Compound  Space group  System  Method  Remark  Result  experimental value
trigonal Pt3 Si3 Ti2 Zr1  P3m1  -  r2SCAN  -  calculated bandgap energy 1.2 eV  -
HfSnS2Te2  P-3m1  -  rVV10  -  second-order elastic constant C$_{33}$ 40.17 GPa; second-order elastic constant C$_{44}$ 11.92 GPa; Poisson's ratio (Voigt–Reuss–Hill average) 0.271  -
trigonal Bi1 Cs1 F6 Zn1  P312  (10-10) biaxial strain, ε$_{∥}$ = -1.5%, ε$_{⊥}$ = 0  r2SCAN  -  ⟨d$_{NN}$⟩ 2.165 Å; shortest Zn–X distance (X in the first shell) 2.034 Å; maximum first-shell Zn–neighbour separation r$_{max}$ 2.039 Å  -
tetragonal Pb1 Pd7  I4/mmm  -  GFN1-xTB (tight binding)  -  second-order elastic constant C$_{44}$ 44.71 GPa; Poisson's ratio (Voigt–Reuss–Hill average) 0.402; longitudinal acoustic velocity (polycrystalline average) 3.889 km/s; S-wave velocity of the polycrystalline material 1.576 km/s; Debye temperature from elastic constants 209.3 K  -
Pb3Si5  Pmm2  -  r2SCAN+rVV10  doubtful: it includes the strain energy of another functional's geometry  ΔE$_{f}$ 0.3 eV atom⁻¹  -
Rb2Ga2SiGe  P-6m2  +2% biaxial strain in the (0001) plane  MACE-MPA-0 (machine-learned potential)  without LO-TO splitting  highest phonon wavenumber at q = 0 (without LO–TO splitting) 259 cm-1  -
tetragonal Ba2 F1 O3 Sc1  P4/nmm  -  PBEsol  -  static dielectric constant κ 20  -
trigonal Se2 Sn3 Te4  P-3m1  -  rev-vdW-DF2  -  average DOS within approximately ±0.2 eV of the Fermi level 0.620 states/eV per atom  -
tetragonal Ag1 Ba1 Ga6  P4/mmm  -  HISS+SOC  -  cell volume per atom 21 Å^3/atom  -
hexagonal Al1 C2 Mo4 Sn1  P-6m2  -  PET-OMAD-S (machine-learned potential)  -  cell volume per atom 14 Å^3/atom  -
cubic Al1 O6 Sr2 Ti1  Fm-3m  -  TM  -  ΔE$_{f}$ -3.1 eV atom⁻¹  -
monoclinic Al1 Na1 Se2  C2/c  (001)-plane biaxial strain: -0.8%  HSE06  -  calculated minimum direct energy gap 3.580 eV  -
orthorhombic Ca1 H1 P1  Pnma  -  r2SCAN  -  ρ 2.247 g/cm3; ⟨d$_{NN}$⟩ 1.816 Å; lattice parameter a 7.995 Å; b 4.437 Å; c lattice constant 6.006 Å; mean first-shell distance ⟨R⟩ for the P site 1.437 Å  -
10H-carborundum  P3m1  pressurized to 12 GPa  OFR2  -  cell volume per atom 10 Å^3/atom  SiC (P3m1) at ambient pressure: volume 10.34 Å³/atom (diffraction)
Au2CuSi  P4/mmm  -  PBEsol  -  average DOS within approximately ±0.2 eV of the Fermi level 0.289 states/eV per atom; mean Fermi velocity ⟨v$_{F}$⟩ 9.434 10⁵ m/s; Hill shear modulus 24.40 GPa; Young's modulus E in the Hill approximation 69.43 GPa; second-order elastic constant C$_{11}$ 157.1 GPa; second-order elastic constant C$_{12}$ 140.7 GPa  -
cubic Pt3 Rh1  Pm-3m  -  AM05  -  ΔE$_{f}$ 0.0 eV atom⁻¹  -
rhombohedral Ca2 Pd1 Rh3  R-3m  -  PBEsol  -  average DOS within approximately ±0.2 eV of the Fermi level 0.878 states/eV per atom; Hill shear modulus 58.11 GPa; Young's modulus E in the Hill approximation 152.3 GPa; second-order elastic constant C$_{11}$ 217.2 GPa; second-order elastic constant C$_{12}$ 113.9 GPa; second-order elastic constant C$_{13}$ 79.82 GPa  -
tetragonal Cu2 Sr1 Zr1  P4/mmm  -  PBEsol  -  bulk modulus B$_{0}$ 66 GPa  -
hexagonal aluminium diboride (AlB$_{2}$)  P6/mmm  -1% axial strain in the [0001] direction  HISS  -  frequency of the lowest Γ-point optical mode (negative values denote imaginary frequencies) 326.3 cm-1  -
Ti3VC2Si2  P3m1  -  MACE-MPA-0 (machine-learned potential)  -  bulk modulus B$_{0}$ 168 GPa  -
trigonal Al2 Ga1 N3  P-3m1  pressurized to 8 GPa  HSE06  -  calculated bandgap energy 4.6 eV  Al2 Ga1 N3 (alloy, P63mc): band gap 4.87 eV (film, optical transmittance and reflectance)
HfZr3  Pmm2  -  LDA  doubtful  mean Fermi velocity ⟨v$_{F}$⟩ 2.788 10⁵ m/s  -
monoclinic Be1 Cd1 Se4 Zn2  Cm  -  PBEsol  -  calculated minimum direct energy gap 1.305 eV  -
WC-type tantalum(IV) carbide  P-6m2  [11-20], [1-100] shear strain component = +1.12%  r2SCAN  -  ⟨d$_{NN}$⟩ 2.264 Å; shortest C–X distance (X in the first shell) 2.264 Å; maximum first-shell C–neighbour separation r$_{max}$ 2.271 Å  -